| Compound | Symmetry | Theory | Result | expt. |
|---|---|---|---|---|
| Cl1 Pd3 Se5 | P-1 | hybrid DFT (HSE06) | calculated band-gap energy 1.33 eV | - |
| Al2 Mg1 N4 Si1 | Pc | hybrid DFT (HSE06) | calculated band-gap energy 5.42 eV | - |
| C1 Lu1 Mn1 | P42/mmc | DFT-PBE | volume per atom 15.0 Å3/atom | - |
| Re2 Sc1 Si2 | Pmmn | DFT (r2SCAN) | net spin moment 0.00 μ_B/atom | - |
| B2 PdCu | Pm-3m | DFT (r2SCAN) | modulus of rigidity (G) 50 GPa; Young's modulus 137 GPa | - |
| Ce1 H1 N1 | P4/nmm | DFT (r2SCAN) | net spin moment 0.00 μ_B/atom | - |
| W2HBr5 | Ama2 | r2SCAN+U+rVV10 | volume per atom 28.2 Å3/atom | - |
| Au2 Ba1 S4 Si1 | I-42m | hybrid DFT (HSE06) | calculated band-gap energy 0.70 eV | - |
| FeAsO4 (iron(III) arsenate) | I-4 | r2SCAN+U | maximum on-site magnetic moment 3.84 μB; μ_0M_s 0.00 T; energy gain of the FM state over the most stable alternative spin configuration -10.6 meV per magnetic atom | FeAsO4 (P21/c): ordered moment 4.01 μB (for Fe, 4.2 K, time-of-flight neutron powder diffraction) |
| Co1 Mn1 O6 Sr2 | I4/mmm | r2SCAN+U | maximum on-site magnetic moment 2.75 μB; μ_0M_s 0.71 T; abs(P(E_F)) 36 %; energy gain of the FM state over the most stable alternative spin configuration 31.8 meV per magnetic atom | - |
| Co1 Cs2 F4 | I4/mmm | DFT (r2SCAN) | ΔH_f -2.58 eV atom⁻¹ | - |
| UNF2 | Cmcm | r2SCAN+rVV10 | ΔH_f -3.01 eV atom⁻¹ | - |